DFT results

Calculations on scandium sesquiselenide (space group R-3m) with PET-OMat-S+D3(BJ) (machine-learned potential) yield a volume of 23.5 Å3/atom.
Calculations on RuCoAl2 (space group P4/mmm) with LAK yield an enthalpy of formation of -0.58 eV/atom.
Calculations on GdYPt2Sn2 (space group R3m) with LAK yield a net magnetization of 1.37 μB/atom.
With PBEsol, we obtain for ordered Zn0.75Hg0.25Se (space group Pm) (ε_biax = -1% in the (010) plane) an electron band mass of 0.06 mₑ.
Calculations on FeNi3CuAl3 (space group P4mm) with PET-OMat-S (machine-learned potential) yield an enthalpy of formation of -0.43 eV/atom.
Calculations on In2GaAlO6 (space group P-6m2) with HSE06@PBE yield a calculated min. direct gap of 3.767 eV.
Calculations on TiVCd (space group I4mm) with PBEsol yield a volume of 16.3 Å3/atom.
Calculations on zinc-blende indium monophosphide with MACE-MPA-0 (machine-learned potential) yield a volume of 26.7 Å3/atom. In experiments on it, the volume is 25.03 Å³/atom (diffraction).
Calculations on In2GaN3 (space group Cm) (-0.5% biaxial strain in the (010) plane) with GFN1-xTB (tight binding) yield a volume of 15.6 Å3/atom.
Calculations on GaAlO3 (space group R32) (ε_biax = +2% in the (0001) plane) with HSE06@PBE yield a calculated E_g of 5.37 eV. Experiment gives GaAlO3 (alloy, R-3c) a band gap of 6.45 eV (film, XPS energy-loss onset).
Calculations on MoMn (space group Cmmm) (uniaxially strained by +1% along [100]) with PBEsol yield a net magnetization of 0.67 μB/atom.
Calculations on dicalcium ruthenate (space group Cmce) with r2SCAN yield a d_max from O to its first coordination shell of 2.276 Å.